InGa5Al2As8 (R3m, #160) was studied in PBEsol, where its lowest optical phonon frequency at Γ (imaginary shown as negative) equals 28.17 1/cm.
SnPbSi2 (R3m, #160) was studied in PBEsol, where its density of states N(E) averaged over approximately EF ± 0.4 eV equals 0.235 states/eV per atom and its maximum zone-centre phonon frequency ω_max of the modelled cell equals 435.1 1/cm.
Hf5Mo (Cmmm, #65) was studied in r²SCAN+D3(BJ)-ATM, where its density of states N(E) averaged over approximately EF ± 0.4 eV equals 0.968 states/eV per atom.
GaAlNP (P3m1, #156) was studied in SevenNet-l3i5 (machine-learned potential), where its bulk modulus equals 101 GPa.
ScZrCu2Ga2 (P-6m2) was studied in BEEF-vdW, where its theoretical band-gap energy equals 0.00 eV.
Within AM05, MoMn2Al (Fm-3m, #225) is found to have a ΔHf of -0.21 eV/atom.
In2PbCl6 (R3, #146) was studied in r2SCAN, where its lowest optical phonon frequency at Γ (imaginary shown as negative) equals 32.65 1/cm, its average high-frequency dielectric constant equals 3.669, its mean long-wavelength refractive index equals 1.915 and its birefringence (ne − no) equals 0.013.
CrGe (P213) (+1.5% biaxial strain in the (001) plane, other dimensions held) was studied in PBEsol (remark: without LO-TO splitting), where its ω_max(Γ) equals 320 1/cm.
Within r²SCAN+rVV10, Al5P3AsSb (R3m, #160) is found to have a theoretical minimum direct band gap of 1.090 eV.
ScLaPt2Al2 (P-3m1, #164) was studied in r²SCAN+SOC, where its mean atomic volume equals 20.2 Å3/atom.
Within MACE-MPA-0 (machine-learned potential), HfAgCu4 (F-43m, #216) is found to have a polycrystalline shear modulus in the Voigt-Reuss-Hill approximation of 60.51 GPa, a Young's modulus E in the Hill approximation of 157.4 GPa, a second-order elastic constant C11 of 197.9 GPa, a second-order elastic constant C12 of 98.36 GPa, a second-order elastic constant C44 of 68.95 GPa and a Poisson's ratio (Voigt–Reuss–Hill average) of 0.301.
Mg6S5Se (C2/m, #12) was studied in r2SCAN, where its ΔHf equals -1.65 eV/atom.
Zr2PdN (R-3m, #166) was studied in PET-OMat-S (machine-learned potential), where its mean atomic volume equals 15.9 Å3/atom.
beta-Sn (ε_biax = +2.4% in the (100) plane) was studied in HSEsol, where its theoretical band-gap energy equals 0.00 eV. When unstrained Sn (I41/amd) is measured, the band gap is 0 eV (a metal, no gap).
Within PBEsol+D3, B2PSb (R3m, #160) (ε_biax = +1.5% in the (11-20) plane) is found to have a mean atomic volume of 15.1 Å3/atom.
Within r2SCAN, Ba2LuPO6 (Fm-3m, #225) is found to have an electron effective mass of 0.42 m₀.
Within PBEsol, NbZrMo4 (F-43m, #216) (remark: without LO-TO splitting) is found to have an ω_max(Γ) of 352 1/cm.
Within r2SCAN, InAl4P5 (R3m, #160) is found to have a mean atomic volume of 21.5 Å3/atom.
MnHfH6 (R-3m, #166) was studied in PBEsol+DMFT, where its largest persistent d-electron local moment in the paramagnet equals 1.088 Bohr magnetons, its largest equal-time local magnetic moment of any d shell equals 1.985 Bohr magnetons and its effective mass enhancement equals 2.489.
Ru3Al (Fm-3m) (on the lattice of Fe3Al) was studied in HSE06, where its density of states N(E) averaged over approximately EF ± 0.2 eV equals 0.861 states/eV per atom and its Fermi-surface average of vF equals 2.247 10⁵ m/s.
ScO2 (C2/m, #12) ([100] axis strained uniaxially by +1.5%) was studied in optB88-vdW, where its mean atomic volume equals 10.7 Å3/atom.
ScCuSeTe (R-3m, #166) was studied in MACE-MPA-0 (machine-learned potential), where its mean atomic volume equals 25.0 Å3/atom.
K2BaMgP2 (P-4m2, #115) was studied in QSGW, where its theoretical minimum direct band gap equals 1.860 eV.
In6P3AsSb2 (P3m1, #156) ([1-100] axis strained uniaxially by -1%) was studied in r2SCAN, where its mean atomic volume equals 29.1 Å3/atom.
SnO2 (P1, #1) was studied in optB88-vdW, where its theoretical minimum direct band gap equals 2.371 eV. Experimentally, SnO2 (rutile, P42/mnm) has a band gap of 3.54 eV (298 K, direct).
NaYRuH6 (F-43m, #216) was studied in N12, where its ΔHf equals -0.37 eV/atom.
Within vdW-DF3-opt1, BaWF6 (Fm-3m, #225) ([001] axis strained uniaxially by +1%) is found to have a strain energy per atom of 0.805 meV atom⁻¹ and a σ (uniaxial, tension positive) of 1.085 GPa.
Ba2AgAuO4 (C2/m, #12) was studied in MACE-MPA-0 (machine-learned potential) (remark: without LO-TO splitting), where its ω_max(Γ) equals 534 1/cm.
La4NAsSb2 (P2/m) was studied in PET-OMAD-S (machine-learned potential), where its bulk modulus equals 62 GPa.
Within PET-OMAD-S (machine-learned potential), LuScBiTe (P1, #1) is found to have a mean atomic volume of 26.7 Å3/atom.
Within r2SCAN, BaSrCa2O2Te2 (P3m1, #156) (ε_biax = +1.2% in the (0001) plane) is found to have a (0001) out-of-plane strain of -1.203 %.
Mn2OSe (P3m1) (at 1 GPa) was studied in r2SCAN, where its mean atomic volume equals 18.6 Å3/atom.